DFT results

At the DFT-r2SCAN level, Co2Na3O6Ti in C2/m shows a volume of 10 Å³ per atom. According to OFR2, C2HfSc2 in Immm has a volume of 15 Å³ per atom. At the DFT-HSE06 level, AgCa2Zn in P4/mmm shows a volume of 26 Å³ per atom. At the DFT-PBEsol level, Co6GeSi2Zn3 in Cmmm shows a volume of 11 Å³ per atom. At the PET-OMat-S (machine-learned potential) level, Au3Ni in C2/m shows a volume of 16 Å³ per atom. Experimentally, unstrained PdTe (P63/mmc) has a volume of 21.17 Å³/atom (diffraction). At the rev-vdW-DF2 level, hexagonal PdTe (+0.5% (0001) biaxial strain) shows a volume of 23 Å³ per atom. At the DFT-HSE06 level, Cd2Hg2SSeTe2 in Amm2 shows a volume of 31 Å³ per atom. According to BEEF-vdW, Sn2Se5 in C2/m has a volume of 32 Å³ per atom. According to DFT-PBEsol, CaK2Mg2Te4 in C2/m has a volume of 34 Å³ per atom. At the PBE0 level, Cs2F6Pb in P-3m1 (under 3 GPa) shows a volume of 19 Å³ per atom. At the PET-OMat-S (machine-learned potential) level, Ca2O7V2 in P-1 shows a volume of 14 Å³ per atom. At the DFT-PBEsol level, ordered Mg0.5Cd0.5S0.5Se0.5 in P3m1 (under 2 GPa) shows a volume of 24 Å³ per atom.